Simulation summary

crystal & symmetry & system & theory & remark & result & experimental value \\
\hline
AgBSe2 & I-42d & - & r2SCAN meta-GGA & - & volume 19 Å³ per atom & - \\
NaAlSi & P4/nmm & +1% biaxial strain in the (001) plane & PET-OMat-S (machine-learned potential) & - & energy relative to the unstrained cell 1.183 meV/atom; mean in-plane stress, positive in tension 0.885 GPa & - \\
Zr3AlS & Cmcm & - & PET-OMAD-S (machine-learned potential) & doubtful: it relaxed to a cell whose proportions differ from the given one's by over 8% & lowest optical phonon at the zone centre (negative if imaginary) 87.29 cm⁻¹ & - \\
CrTlF6 & R-3 & - & GGA-PBEsol & - & elastic constant C44 5.29 GPa; largest spin moment on one atom 0.937 μB & - \\
WAsS5 & C2/c & - & MACE-MPA-0 (machine-learned potential) & - & volume 23 Å³ per atom & - \\
Mg2Zn3S2Se3 & Imm2 & +2% equibiaxial strain in (010) & HSE06 hybrid DFT & - & computed band gap 2.7 eV & - \\
PtAl2SnO6 & R3 & - & MACE-MPA-0 (machine-learned potential) & - & lowest optical phonon at the zone centre (negative if imaginary) 77.64 cm⁻¹ & - \\
Sr2Pt3AuGa4 & P-4m2 & - & DFT-LDA & doubtful & density of states within about 0.2 eV of the Fermi level 0.490 states/eV per atom & - \\
Ba3FeSn2O9 & P-3m1 & at 2.5 GPa & LDA+U & - & magnetic moment 0.3 μB per atom & - \\
MgB2S4 & I4/m & - & LMBJ & - & hole mass (harmonic mean over directions) 0.784 m_e & - \\
CO2 & Pbcn & - & r²SCAN+D3(BJ) & without LO-TO splitting & highest zone-center phonon 2402 cm⁻¹ & CO2 (alpha-CO2 (cubic), Pa-3): highest zone-centre phonon = 2344 cm⁻¹ (film, 65 K, infrared transmission spectroscopy) \\
LuCo3CuC & P6/mmm & - & r2SCAN meta-GGA & - & density of states within about 0.4 eV of the Fermi level 0.838 states/eV per atom & - \\